At the HSE06@PBE level, Ge₈SSe₇ (space group Cm) shows a theoretical smallest direct gap of 1.463 eV.
According to MS2, Ag₄AsCl (space group R-3m) (remark: doubtful: it includes the strain energy of another functional's geometry) has a formation energy of 0.10 eV/atom.
At the r2SCAN+D3(BJ) level, ScIn₂GaO₆ (space group R3) shows an elastic modulus C13 of 126.2 GPa, an elastic modulus C33 of 262.5 GPa, an elastic modulus C44 of 74.94 GPa, a polycrystalline Poisson's ratio ν (Hill average) of 0.321, a polycrystalline longitudinal sound velocity of 6.860 km s⁻¹ and a polycrystalline transverse sound velocity of 3.519 km s⁻¹.
According to MACE-MPA-0 (machine-learned potential), Ta3Nb3V2N8 (space group P3m1) (-1% uniaxial strain along [11-20]) has a strain energy Es of 1.471 meV atom⁻¹ and a tension-positive uniaxial stress of -4.519 GPa.
According to GGA-PBE, InGa₃As₃Sb (space group Pmm2) has a density of 5.226 g/cm^3, a mean NN distance of 2.546 Å, a unit-cell edge length a of 4.209 Å, a b-axis length of 8.489 Å, a cell parameter along the c axis of 5.964 Å and a ⟨d⟩ from the As site to its 4 NNs of 2.546 Å.
At the GGA-PBE level, YAH (YAlO₃) (biaxial ε∥ = +3%, (11-20) plane) shows a strain energy Es of 17.60 meV atom⁻¹ and an average in-plane normal stress (+ tensile, − compressive) of 7.948 GPa.
According to SevenNet-l3i5+D3(BJ) (machine-learned potential), Ba₂PbTiO₆ (space group Fm-3m) has a GH of 79.49 GPa, a polycrystalline Young's modulus (Hill) of 200.9 GPa, an elastic modulus C11 of 245.2 GPa, an elastic modulus C12 of 90.08 GPa, an elastic modulus C44 of 80.79 GPa and a polycrystalline Poisson's ratio ν (Hill average) of 0.264.
At the GGA-PBE level, CdZnS₂ (space group P3m1) shows an atomic volume of 22.9 Å³ per atom.
According to HSEsol, ScPbPBr2 (space group P-6m2) (at 1.5 GPa) has a theoretical smallest direct gap of 1.499 eV.
At the GGA-PBEsol level, KPt2S3 (space group R-3m) (remark: without LO-TO splitting) shows an ω_max(Γ) of 356 1/cm.
According to PBE+D2, CrFeBP (space group Pmn2₁) has a net magnetic moment μ of 0.48 μB per atom.
At the GGA-PBEsol level, BaMg₂F₆ (space group P-3m1) shows a density of 4.176 g/cm^3, a mean NN distance of 2.123 Å, a unit-cell edge length a of 3.925 Å, a cell parameter along the c axis of 17.88 Å and a ⟨d⟩ from the Mg site to its 8 NNs of 2.241 Å.
According to HSE06@PBE, GaAlO₃ (space group R3c) (under 2.5 GPa) has a theoretical smallest direct gap of 5.907 eV. As measured, GaAlO3 (alloy, R-3c) has a band gap of 6.45 eV (film, XPS energy-loss onset).
At the r²SCAN level, Pt₅InAl (space group P4/mmm) shows an atomic volume of 16.3 Å³ per atom.
At the LAK level, WSTe (space group P-3m1) shows a theoretical band-gap energy of 0.42 eV.
At the GGA-PBE level, PtNiGeSi (space group P2₁/m) shows a shortest center-to-vertex distance in the Ge coordination polyhedron of 2.383 Å and a distance from germanium to the furthest atom in its first coordination sphere of 2.642 Å.
At the DFT-LDA level, Cd₃Br₄Cl₂ (space group P-1) (biaxial ε∥ = -3.6%, (100) plane) shows a strain energy Es of 15.03 meV atom⁻¹ and an average in-plane normal stress (+ tensile, − compressive) of -2.639 GPa.
According to HSE06@PBE, a free-standing 2D crystal of Zr₄SSe₇ (in-plane εxx = εyy = +3%) has an E_vac − E_CBM of 4.60 eV.
At the r²SCAN level, ZrTiSi2 (space group Pmmm) shows a formation energy of -0.51 eV/atom.
At the GGA-PBEsol level, TlGaTeSe (space group P4/mbm) shows an atomic volume of 27.5 Å³ per atom.
At the PET-OMat-S (machine-learned potential) level, Mg2TiSiO6 (space group R3) (-2.4% uniaxial strain along [11-20]) shows a strain energy Es of 4.945 meV atom⁻¹ and a tension-positive uniaxial stress of -6.675 GPa.
At the MEAM (force field) level, MnFeNi₆ (space group P4/mmm) (biaxial ε∥ = -0.75%, (001) plane) shows an atomic volume of 11.2 Å³ per atom.
According to GGA-PBE, V₃MnAs₂ (space group Pm) has an atomic volume of 14.3 Å³ per atom.
At the GGA-PBEsol level, Li2Y (space group Fd-3m) shows an electronic DOS in a window of about ±0.2 eV centered on the Fermi energy of 0.898 states/eV per atom.